Computed values

Crystal & Symmetry & measured & Functional & Volume [Å³ per atom] \\
\hline
F8 Hf1 Si1 & R-3m, #166 & - & r2SCAN+rVV10 & 10.6 \\
Mo2 Rh1 Te4 & P-1, #2 & - & r2SCAN+rVV10 & 25.2 \\
ScZr3N5 & Cmcm & - & r2SCAN & 12.1 \\
indium(III) telluride & P6_122, #178 & In2Te3 (F-43m): volume = 35.18 Å³/atom (diffraction) & r2SCANh & 37.5 \\